tetragonal Pt<sub>8</sub>In<sub>2</sub>Se in P4/mmm by LDA => ΔH<sub>f</sub> -0.3 eV atom⁻¹
cubic LiLu<sub>4</sub>ScS<sub>8</sub> in F-43m by PBEsol => ΔH<sub>f</sub> -1.9 eV atom⁻¹
Pb2SnTiO6 in R3m by PBE+rVV10L (remark: doubtful: it includes the strain energy of another functional's geometry) => ΔH<sub>f</sub> -2.0 eV atom⁻¹
orthorhombic RbFeO<sub>2</sub> (rubidium ferrite) in Pna2<sub>1</sub> by PBE+U => ΔH<sub>f</sub> -1.8 eV atom⁻¹
TiTaWAl9 in Fmm2 by r2SCAN (remark: doubtful: it includes the strain energy of another functional's geometry) => ΔH<sub>f</sub> -0.3 eV atom⁻¹
orthorhombic PtPdSi<sub>2</sub> in Pmc2<sub>1</sub> by PBEsol (remark: doubtful: it includes the strain energy of another functional's geometry) => ΔH<sub>f</sub> -0.7 eV atom⁻¹
Cd4Mg2SeS5 in P3m1 by PBEsol => ΔH<sub>f</sub> -0.9 eV atom⁻¹
rock-salt indium phosphide by rVV10 => ΔH<sub>f</sub> 0.0 eV atom⁻¹ [lab value: InP (F-43m): formation enthalpy = -88.7 kJ/mol (298 K)]
trigonal MoTaSe<sub>2</sub>Te<sub>2</sub> in P3m1 by r2SCAN+D3(BJ) => ΔH<sub>f</sub> -0.6 eV atom⁻¹
GeSn5N8 in Pm by PBE => ΔH<sub>f</sub> 0.3 eV atom⁻¹
Li2NbBiO6 in R3 by PW91 (remark: doubtful: it includes the strain energy of another functional's geometry) => ΔH<sub>f</sub> -1.9 eV atom⁻¹
α-GeSe in Pnma by PBE (remark: doubtful: it includes the strain energy of another functional's geometry) => ΔH<sub>f</sub> -0.2 eV atom⁻¹ [lab value: formation enthalpy = -50.3 kJ/mol, or -0.261 eV/atom (298.15 K, fluorine combustion calorimetry)]
Y2Sc3GaN6 in P3m1 by SevenNet-l3i5 (machine-learned potential) => ΔH<sub>f</sub> -1.5 eV atom⁻¹
cubic AgCuNiSn in F-43m by LDA => ΔH<sub>f</sub> 0.0 eV atom⁻¹
monoclinic ordered Sr<sub>0.5</sub>Ca<sub>0.5</sub>Au<sub>2</sub>As<sub>2</sub> in C2/m by rSCAN (remark: doubtful: it includes the strain energy of another functional's geometry) => ΔH<sub>f</sub> -0.5 eV atom⁻¹
hexagonal Sr<sub>2</sub>Cu<sub>5</sub>Cd<sub>5</sub> in P-6m2 by SevenNet-l3i5 (machine-learned potential) => ΔH<sub>f</sub> -0.1 eV atom⁻¹
cubic AgCuPdSn in F-43m by PBEsol => ΔH<sub>f</sub> -0.2 eV atom⁻¹
AgBiS2 in Amm2 by PET-OMat-S (machine-learned potential) => ΔH<sub>f</sub> -0.1 eV atom⁻¹ [lab value: AgBiS2 (phase not stated): formation enthalpy = -118.6 kJ/mol (298 K, EMF)]
rhombohedral Ta<sub>3</sub>Se<sub>8</sub> in R-3 by MACE-MPA-0 (machine-learned potential) => ΔH<sub>f</sub> -0.4 eV atom⁻¹
MoN in P63/mmc by PBE => ΔH<sub>f</sub> -0.6 eV atom⁻¹ [lab value: MoN (phase not stated): formation enthalpy = -70 kJ/mol, or -0.363 eV/atom]
orthorhombic Fe<sub>5</sub>Co<sub>3</sub>Ni<sub>2</sub> in Cmmm by r2SCAN (remark: doubtful: it includes the strain energy of another functional's geometry) => ΔH<sub>f</sub> 0.0 eV atom⁻¹
SnPtS4 in C2/m by r2SCAN+rVV10 (remark: doubtful: it includes the strain energy of another functional's geometry) => ΔH<sub>f</sub> -0.6 eV atom⁻¹
rhombohedral Ga<sub>3</sub>B<sub>2</sub>As<sub>5</sub> in R3m by PBE (remark: doubtful: it includes the strain energy of another functional's geometry) => ΔH<sub>f</sub> 0.0 eV atom⁻¹
trigonal Sr<sub>3</sub>SnSe in P3m1 by PBEsol => ΔH<sub>f</sub> -1.0 eV atom⁻¹
monoclinic CoAuNi<sub>2</sub>Ge<sub>4</sub> in Pm by PBEsol => ΔH<sub>f</sub> -0.2 eV atom⁻¹
tetragonal ordered ReW<sub>0.5</sub>Mo<sub>0.5</sub>O<sub>6</sub> in P4mm by r2SCAN (remark: doubtful: it includes the strain energy of another functional's geometry) => ΔH<sub>f</sub> -1.9 eV atom⁻¹
MgBeZn2S4 in R3m by PBEsol => ΔH<sub>f</sub> -1.0 eV atom⁻¹
tetragonal Zr<sub>2</sub>Ni in I4/mcm by PET-OMat-S (machine-learned potential) => ΔH<sub>f</sub> -0.3 eV atom⁻¹ [lab value: formation enthalpy = -112 kJ/mol (powder, calorimetry)]
orthorhombic SnTeO<sub>4</sub> in Cmmm by TPSS (remark: doubtful: it includes the strain energy of another functional's geometry) => ΔH<sub>f</sub> -1.3 eV atom⁻¹
rhombohedral PbZnSSe in R3m by PBE => ΔH<sub>f</sub> -0.5 eV atom⁻¹
Co3Ta2Si4 in P-3m1 by LDA (remark: doubtful: it includes the strain energy of another functional's geometry) => ΔH<sub>f</sub> -0.4 eV atom⁻¹
Pb4SeS3 in P4/mmm by PBEsol (remark: doubtful: it includes the strain energy of another functional's geometry) => ΔH<sub>f</sub> -0.5 eV atom⁻¹